Calculated properties

Rb3Bi2 [C2/c] by PBEsol => mean atomic volume 45.0 A^3/atom
Ti3C2Ge [P63/mmc] by PBE => mean atomic volume 12.4 A^3/atom
BP [P63/mmc], +0.5% axial strain in the [1-100] direction by rev-vdW-DF2 => mean atomic volume 15.9 A^3/atom; vs experiment: unstrained BP (F-43m): volume = 11.77 Å³/atom (diffraction)
TiGe [Fm-3m] by PET-OMat-S (machine-learned potential) => mean atomic volume 17.5 A^3/atom
Sr2InVO6 [Fm-3m] by PBE+D2 => mean atomic volume 12.7 A^3/atom
SiGe5N8 [Cc], (001) plane strained biaxially by -2.4% by PET-OMat-S (machine-learned potential) => mean atomic volume 12.0 A^3/atom
HgGeMgO3 [Pmm2], under 12 GPa pressure by PBEsol => mean atomic volume 11.5 A^3/atom
TiVO4 [Cm] by PBE => mean atomic volume 11.9 A^3/atom
PtAgCuAl [Pmmm], (001) plane strained biaxially by -1% by PBE => mean atomic volume 14.7 A^3/atom
RbBa4Sb3O [I4/mcm], +1% biaxial strain in the (001) plane by PBE => mean atomic volume 38.5 A^3/atom
Sr5Co2MoO10 [I4/mmm] by PBE+U => mean atomic volume 14.3 A^3/atom
β-quartz GeO2 [P6222], at 6 GPa by PBE => mean atomic volume 15.7 A^3/atom; vs experiment: GeO2 (P42/mnm) at ambient pressure: volume = 9.26 Å³/atom (diffraction)
BN [F-43m], (111) plane strained biaxially by -1.5% by r2SCAN => mean atomic volume 5.7 A^3/atom; vs experiment: unstrained BN (F-43m): volume = 5.91 Å³/atom (diffraction)
Cu2CoMnO4 [I-4m2] by PW91 => mean atomic volume 9.9 A^3/atom
PdAuSn8 [C222], -0.75% biaxial strain in the (001) plane by MACE-MPA-0 (machine-learned potential) => mean atomic volume 25.2 A^3/atom
CsGaRe2O6 [P4/mmm], (001) plane strained biaxially by -2% by PET-OMat-S (machine-learned potential) => mean atomic volume 13.3 A^3/atom